DFT results

B2 SmRh
functional: GGA-PBEsol
lattice constant a: 3.417 Å
density: 10.54 g/cm³
mean distance to the nearest neighbour: 2.960 Å
mean distance from Sm to its 8 nearest neighbours: 2.960 Å
experiment: a = 3.466 Å (diffraction)